compound & symmetry & case & functional & V/N [Å3/atom] & measured \\
\hline
Lu12Y11AgO24(O2)12 & No. 8 & - & HSEsol & 12.2 & - \\
Ti3WMo2B4 & No. 38 & - & r2SCAN & 11.3 & - \\
CaHfN2 & No. 166 & - & r2SCAN & 13.0 & - \\
Y3W(PO4)4 & No. 1 & - & r2SCAN & 11.4 & - \\
Zr3Te2S4 & No. 12 & - & HSE06 & 28.8 & - \\
ordered Zr0.875Ti0.125V2O7 & No. 148 & - & PBE0 & 17.3 & - \\
Sc4CS2 & No. 65 & - & r2SCAN+rVV10 & 18.2 & - \\
PbTeSe3 & No. 62 & - & r2SCAN+rVV10 & 27.7 & - \\
PbPd8Se15O40 & No. 1 & spin-restricted & HSE06+D3 & 14.1 & - \\
Ti7Rh & No. 71 & - & r2SCAN & 16.5 & - \\
Ca10Rh4O & No. 2 & spin-restricted & r2SCAN & 25.3 & - \\
Cu2HgO4 & No. 88 & - & r2SCAN+U & 11.1 & - \\
CoSb2O6 & P42/mnm & - & r2SCAN & 11.3 & volume 11.14 Å³/atom (diffraction) \\
TaW7 & No. 166 & - & r2SCAN & 16.1 & - \\
Sc4InSe6 & No. 63 & - & r2SCAN+rVV10 & 23.1 & - \\
La3Zn3Si2 & No. 63 & - & r2SCAN & 24.1 & - \\
Pd5HgSe & No. 123 & - & r2SCAN & 16.6 & - \\
Bi23ScGe2O40 & No. 1 & - & r2SCANh & 15.9 & - \\
BaAg2SiS4 & No. 121 & - & r2SCAN & 23.1 & - \\
Li2SrSnS4 & No. 121 & - & r2SCAN & 22.4 & volume 21.94 Å³/atom (296 K, diffraction) \\
BaCaTi2O6 & Amm2 & - & r2SCAN+rVV10 & 12.4 & - \\
CuMnGaS3 & No. 8 & - & r2SCAN+rVV10 & 19.3 & - \\
Cs4Mn3Cl10 & No. 139 & - & r2SCAN+U+rVV10 & 28.4 & - \\
La11InGa20O48 & No. 22 & - & HSE06 & 12.6 & - \\
Li3TaO4 & No. 13 & - & HSE06 & 9.3 & Li3TaO4 (C2/c): volume 9.43 Å³/atom (293 K, diffraction) \\
PdCu3Ga8 & No. 221 & - & MS2 & 16.0 & - \\
MgHf3Pt2 & Pmc21 & - & r2SCAN & 20.0 & - \\
AgCuCdGeSe4 & I-4 & - & r2SCAN & 24.6 & - \\
Ti2SnO6 & C2/m & - & r2SCAN+U & 10.2 & - \\
Sc5Se3 & No. 62 & - & r2SCAN+rVV10 & 19.3 & - \\
HfTi2O6 & Pbcn & - & r2SCAN & 10.5 & - \\
HoZr3Ir2 & No. 26 & - & r2SCAN & 21.2 & - \\